Computed values

formula & symmetry & method & remark & theoretical band gap [eV] & observed \\
\hline
TlErF4 & Cmcm & DFT-HSE06 & 4f levels left out & 5.41 & - \\
CaNiO8Sc4 & R3m & DFT-HSE06 & - & 5.32 & - \\
Ca2MnSe3 & Cmcm & DFT-HSE06 & - & 2.70 & - \\
Au2Y5 & C2/c & DFT-r2SCAN & - & 0.00 & - \\
Cs7Cu6F19 & P21/c & DFT-HSE06 & - & 4.67 & - \\
Cl10Cu3K4 & I4/mmm & DFT-HSE06 & - & 0.00 & - \\
CaO5Te2 & P21/c & DFT-HSE06 & - & 4.72 & - \\
Ga2GeSc & P4/mmm & DFT-r2SCAN & - & 0.00 & - \\
AlGeMn & Pnma & DFT-HSE06 & - & 0.00 & AlGeMn (P4/nmm): band gap 0 eV (metallic, no gap) \\
Pd3Ag2S & P4132 & DFT-HSE06 & - & 0.00 & Pd3Ag2S (phase not stated): band gap 0 eV (a metal, no gap) \\
LiNbO3-type MgTiO3 & R3c & DFT-HSE06 & - & 5.11 & MgTiO3 (geikielite, R-3): band gap 3.7 eV \\
ZnN6O14 & Fdd2 & DFT-HSE06 & - & 3.10 & - \\
Cl5InSrTl2 & Cmc21 & r²SCAN+rVV10 & - & 3.02 & - \\
Co2Pt9Zn & P4/mmm & DFT-HSE06 & - & 0.00 & - \\
Cu2La2O11Ra2Ti2 & P4/mmm & DFT-r2SCAN & - & 0.41 & - \\
anglesite (PbSO4) & Pnma & DFT-HSE06 & - & 5.59 & - \\
CaSc2S4 & Pnma & GW (G₀W₀@r²SCAN) & - & 2.82 & - \\
CrGeO6Ru & P42nm & r²SCAN+U & - & 0.23 & - \\
Br6FLi4V & Cm & DFT-HSE06 & - & 2.84 & - \\
Na2B12H12 & P21/c & DFT-HSE06 & - & 6.76 & - \\
CrCu4Se4 & I-42m & DFT-HSE06 & - & 0.00 & - \\
Co3NTa3 & Fd-3m & DFT-r2SCAN & - & 0.00 & - \\
Mg2MoO6Ta & R3 & r²SCAN+U & - & 3.16 & - \\
AsHfTe & Immm & DFT-HSE06 & - & 0.00 & - \\